r²SCAN+U gives triclinic CaFe$_2$O$_4$ (No. 2) a volume per atom of 12.2 A^3/atom. r²SCAN predicts that monoclinic Ra$_5$SbSe$_4$ (No. 12) has a volume per atom of 41.0 A^3/atom. GGA-PBE predicts that tetragonal AgAlS$_4$Si (No. 82) has a volume per atom of 22.0 A^3/atom. In the lab, Cl2Zr (R3m) shows a volume of 21.33 Å³/atom (diffraction). r²SCAN+rVV10 predicts that 3R-Cl$_2$Zr has a volume per atom of 21.4 A^3/atom. r²SCAN+U gives monoclinic CoCu$_2$LiO$_4$ (No. 10) a volume per atom of 8.9 A^3/atom. r²SCAN gives orthorhombic CrLaOSe$_2$ (No. 62) a volume per atom of 19.5 A^3/atom. In the lab, AgInSe2 (I-42d) shows a volume of 27.27 Å³/atom (diffraction). GGA-PBE gives chalcopyrite AgInSe$_2$ a volume per atom of 28.9 A^3/atom. r²SCAN gives hexagonal Al$_3$Hf$_3$Ni$_2$Os (No. 189) (spin-restricted) a volume per atom of 16.0 A^3/atom. r²SCAN gives BaTa2O6 (Fm-3m) a volume per atom of 14.1 A^3/atom. r²SCAN predicts that Li4Co3Cr2O10 (R-3m) has a volume per atom of 8.6 A^3/atom. r²SCAN predicts that CoBeB (I4mm) has a volume per atom of 7.5 A^3/atom. r²SCAN+rVV10 gives monoclinic CI$_3$La$_3$O$_2$ (No. 12) a volume per atom of 26.6 A^3/atom.